According to PBEsol, the Ni-Au-Sn compound NiAuSn8 in C222 (ε_biax = +1% in the (001) plane) has a longest Au bond length in the first coordination shell of 2.907 Å and a relative change in the (001) interplanar spacing of -0.627 %.
At the PET-MAD-S 1.6 (machine-learned potential) level, PtGe2 (platinum germanide) in Pnnm (ε_biax = +2% in the (001) plane) shows a V/N of 18.0 Å³/atom. As measured, unstrained PtGe2 (Pnnm) has a volume of 17.39 Å³/atom (diffraction).
At the PET-MAD-S 1.6 (machine-learned potential) level, Cs3IBr2 in P-6m2 shows a bulk modulus B of 10 GPa.
At the PBE level, Cu2Sb-type Mn2Sb (+1.5% uniaxial strain parallel to [001]) shows a DOS near E_F (about ±0.4 eV) of 0.846 states/eV per atom, a highest spin moment of any atom of 3.198 μB and a uniaxial stress (+ tensile, − compressive) of 1.420 GPa. When unstrained Mn2Sb (Cu2Sb type, P4/nmm) is measured, the ordered moment is 2.13 μB (for Mn, M(I) site).
At the PBEsol level, Zr6FeTe2 (zirconium iron telluride) in P-62m (ε_biax = -3% in the (0001) plane) shows a DOS near E_F (about ±0.2 eV) of 1.061 states/eV per atom.
At the LDA level, Pb4HgS5 in I-4m2 shows an electron effective mass m* of 0.58 m₀.
At the WC level, wurtzite AlP in P6_3mc (ε_biax = -3.6% in the (11-20) plane) (remark: without LO-TO splitting) shows a highest optical phonon frequency at Γ of 459 cm-1.
At the optB86b-vdW level, Ni in Fm-3m shows a V/N of 10.6 Å³/atom. In experiments on Ni (Fm-3m), the volume is 10.94 Å³/atom (293 K, diffraction).
At the EAM (force field) level, the Pt-Co-Pd compound PtCoPd in P3m1 (remark: without LO-TO splitting) shows a highest optical phonon frequency at Γ of 248 cm-1.
At the PBEsol level, HfSiC2 in Pmm2 shows a crystal density of 7.793 g/cm3, a mean nearest-neighbour distance of 1.830 Å, a lattice parameter a of 2.636 Å, a length of lattice vector b of 3.043 Å, a c of 6.126 Å and a ⟨d⟩ from the Hf site to its 2 NNs of 2.279 Å.
At the PBEsol level, La2TaNbO8 (lanthanum tantalum niobium oxide) in P2 (-0.5% uniaxial strain parallel to [001]) shows a hole effective mass m_h* harmonically averaged over directions of 1.845 m₀, a strain-induced change in total energy of 0.219 meV atom⁻¹ and a uniaxial stress (+ tensile, − compressive) of -0.905 GPa.
At the SevenNet-l3i5 (machine-learned potential) level, BaAl2SnO6 (barium aluminum tin oxide) in P4/mmm shows a lowest ω_opt(Γ) (< 0 if imaginary) of -216.1 cm-1.
At the PET-OMat-S (machine-learned potential) level, Ga4AlP5 in I-4 shows a formation enthalpy of -0.46 eV per atom.
At the PBEsol level, ordered CdSe0.25Te0.75 in P3m1 (ε_biax = -1% in the (0001) plane) shows a strain-induced change in total energy of 1.755 meV atom⁻¹ and an average in-plane stress (tensile positive) of -0.752 GPa.
According to GW (G0W0@PBE), ordered Al0.75Ga0.25N in Pm-3m (at 12 GPa) has a theoretical band-gap energy of 3.77 eV. As measured, Al0.75Ga0.25N (alloy, wurtzite, P63mc) has a band gap of 5.25 eV (film, 300 K, deep-UV photoluminescence).
According to revPBE+D3(BJ), Cd2HgSSe2 in I-4m2 (remark: doubtful: the gap is so narrow that the bands may be inverted) has a hole effective mass m_h* harmonically averaged over directions of 0.084 m₀.